Simulation summary

DFT (PBEsol) predicts that Ca2ZrFeO6 (space group Fm-3m) (remark: doubtful) has a volume of 11.6 Å3/atom.
AM05 gives ZrTiHfN3 (space group Imm2) (fixed ZrTiNbN3 cell) a calculated electronic band gap of 0.00 eV.
mBEEF gives Cu2AsTe (space group P-6m2) (fixed Pd2AsTe cell) a calculated electronic band gap of 0.00 eV.
PET-OMat-S (machine-learned potential) predicts that NbAlCo4 (space group F-43m) has a polycrystalline longitudinal sound velocity of 6.090 km s⁻¹, a speed of sound (shear waves, polycrystal) of 2.967 km s⁻¹ and a Debye characteristic temperature from elastic data of 431.2 K.
DFT-LDA gives Ca4Po3Te (space group Pm-3m) a volume of 31.9 Å3/atom.
SG4 gives AlP (space group P42/mnm) (+3% biaxial strain in the (100) plane) (remark: without LO-TO splitting) a highest-frequency Γ mode without LO–TO splitting of 440 cm^-1.
HSE12s+SOC gives LaCo2SiGe (space group I4mm) a volume of 16.3 Å3/atom.
AM05 gives Ba3SnO4 (space group I4/mmm) a density of states within about 0.2 eV of the Fermi energy of 0.263 states/eV per atom.
MS2 predicts that Co3RhSi8 (space group P422) (remark: doubtful: it includes the strain energy of another functional's geometry) has a formation energy of -0.25 eV atom⁻¹.
r2SCAN meta-GGA gives Sr2PtAl (space group R3m) (+2% strain applied along the [11-20] axis) an average Poisson strain of -0.758 %.
r2SCAN meta-GGA gives Nb3C (space group Immm) a volume of 15.5 Å3/atom.
r²SCAN+D4 predicts that LaLuCu2O2Se2 (space group P4mm) (+1% biaxial strain in the (100) plane) has an ε(0) of 21.2.
r2SCAN meta-GGA gives NaRbBi2O4 (space group C2) (remark: without LO-TO splitting) a highest-frequency Γ mode without LO–TO splitting of 557 cm^-1.
DFT (PBEsol) predicts that KRhS2 (space group R-3m) has a hole effective mass (harmonic mean over directions) of 1.186 m_0, a shear modulus (VRH average) of 38.97 GPa, an E_Hill of 99.10 GPa, an elastic stiffness constant C11 of 159.7 GPa and an elastic stiffness constant C12 of 49.41 GPa.
r²SCAN+rVV10 gives HfZrMoTe6 (space group P3m1) a volume of 28.6 Å3/atom.
HSE06 hybrid DFT predicts that B2NP (space group P-4m2) (under 2 GPa) has an a-axis length of 2.876 Å, a lattice constant c of 4.116 Å, a ρ of 3.248 g/cm3, a mean nearest-neighbour distance of 1.722 Å, a d_min(P–first shell) of 1.879 Å and a longest P–X distance (X = first-shell neighbor) of 1.879 Å.
DFT (PBEsol) predicts that Y3Sc2GaN6 (space group Cmmm) has a lowest optical phonon frequency at Γ (imaginary shown as negative) of -224.6 cm^-1.
SOGGA predicts that Nb5V (space group C2/m) has a density of states within about 0.2 eV of the Fermi energy of 1.494 states/eV per atom.
PBEsol+SOC predicts that NaBiSe2 (space group R-3m) (on the lattice of NaErSe2) has a calculated direct band gap of 0.732 eV.
rMS-RPBEl predicts that CaYAg2Ga4 (space group Amm2) has a density of states within about 0.2 eV of the Fermi energy of 0.304 states/eV per atom.
DFT (PBEsol) gives Ta4CuIrAl4 (space group Amm2) a lowest optical phonon frequency at Γ (imaginary shown as negative) of 86.12 cm^-1.
SCAN predicts that SnGeSSe (space group R3m) (remark: doubtful: it includes the strain energy of another functional's geometry) has a formation energy of -0.29 eV atom⁻¹.
Stillinger-Weber (force field) predicts that HgZn4Se3Te2 (space group R3m) (remark: without LO-TO splitting) has a highest-frequency Γ mode without LO–TO splitting of 322 cm^-1.
HSE06 hybrid DFT predicts that Y2Co2Ga (space group Immm) (remark: without LO-TO splitting) has a highest-frequency Γ mode without LO–TO splitting of 292 cm^-1.
DFT (PBEsol) gives Al3N2Sb (space group P3m1) (fixed Al3N2As cell) a lowest optical phonon frequency at Γ (imaginary shown as negative) of 50.02 cm^-1.
PET-OMat-S (machine-learned potential) predicts that Ti2Co2Cu (space group Immm) (fixed Ti2Co2Al cell) (remark: without LO-TO splitting) has a highest-frequency Γ mode without LO–TO splitting of 300 cm^-1.
AM05 predicts that manganese monosulfide (space group I-4m2) has a largest single-site spin moment (m_max) of 3.874 Bohr magnetons. As measured, MnS (α, Fm-3m) has an ordered moment of 5 μB (for Mn, low temperature, neutron diffraction).
DFT (PBEsol) gives Lu3AgGa2 (space group P4/mmm) a lowest optical phonon frequency at Γ (imaginary shown as negative) of 63.30 cm^-1.
r2SCAN meta-GGA predicts that PdGe (space group P4/nmm) has a density of states within about 0.2 eV of the Fermi energy of 0.220 states/eV per atom, an average band velocity magnitude at E_F of 8.327 10⁵ m/s, a Drude plasma energy ħω_p averaged over directions of 5.498 eV, a Drude ħω_p (ab-plane component) of 5.187 eV, an intraband plasma energy for polarisation parallel to the c axis of 6.073 eV and a bulk resistivity × MFP, directional mean of 16.68 10⁻¹⁶ Ω m².
HSE06 hybrid DFT gives yttrium nickel borocarbide (space group I4/mmm) a calculated electronic band gap of 0.00 eV. Experiment gives it a band gap of 0 eV (a metal, no gap).
revPBE0 gives GaS (space group R3m) a calculated direct band gap of 3.507 eV. In experiments on GaS (P63/mmc), the smallest direct gap is 2.8 eV (298 K, approximate one-photon absorption edge).
CHGNet 0.3.0+D3(BJ) (machine-learned potential) gives zinc telluride (space group P63mc) (under 2 GPa) (remark: without LO-TO splitting) a highest-frequency Γ mode without LO–TO splitting of 178 cm^-1. Experimentally, ZnTe (zinc blende, F-43m) at ambient pressure has a highest zone-centre phonon of 177 cm⁻¹ (single crystal, 300 K, off-resonance Raman).